compound  symmetry  system  experiment  functional  remark  result
monoclinic Pb₄S₂SeTe  Cm  -  -  PBEsol  doubtful  lattice constant b 4.681 Å
Cs2Se2O5  P1  -  -  PBEsol  -  lattice constant b 6.086 Å; lattice constant c 7.996 Å; density 3.612 g/cm³; mean distance to the nearest neighbour 1.976 Å; mean distance from Se to its 2 nearest neighbours 1.669 Å
ZrPtZn  Cmcm  -  -  r2SCAN  doubtful: two programs disagree under PBEsol  lattice constant b 9.136 Å
SeICl  P1  -  -  r2SCAN+D3(BJ)  doubtful  lattice constant b 6.063 Å
orthorhombic copper metasilicate (CuSiO₃)  Pmma  [010] axis strained uniaxially by +3%  CuSiO3 (orthorhombic, CuGeO3 type, Pmma): a = 8.774, b = 2.833, c = 4.636 Å (powder, standard setting, X-ray diffraction, on the paper's own axes)  r2SCAN+D3(BJ)  not the ground state  lattice constant b 2.914 Å; density 4.069 g/cm³; mean distance to the nearest neighbour 1.690 Å; shortest distance from Si to its first shell of neighbours 1.615 Å; longest distance from Si to its first shell of neighbours 1.678 Å; mean transverse strain -0.787 %
monoclinic Au₂Al₂SSe₃  C2  -  -  PBEsol  doubtful  lattice constant b 5.971 Å; lattice constant c 5.891 Å; β of the conventional cell 119.3 °
PbBiVO5  P-1  -  a = 5.609, b = 7.111, c = 7.298 Å (298 K, X-ray and neutron diffraction, on the paper's own axes)  PBEsol  -  lattice constant b 7.133 Å; lattice constant c 7.178 Å; density 7.219 g/cm³; mean distance to the nearest neighbour 1.906 Å; shortest distance from O to its first shell of neighbours 1.679 Å; longest distance from O to its first shell of neighbours 2.258 Å
CuAuCdGeS3Te  P1  at 2 GPa  -  HSE06  doubtful: two programs disagree under PBEsol  lattice constant b 5.711 Å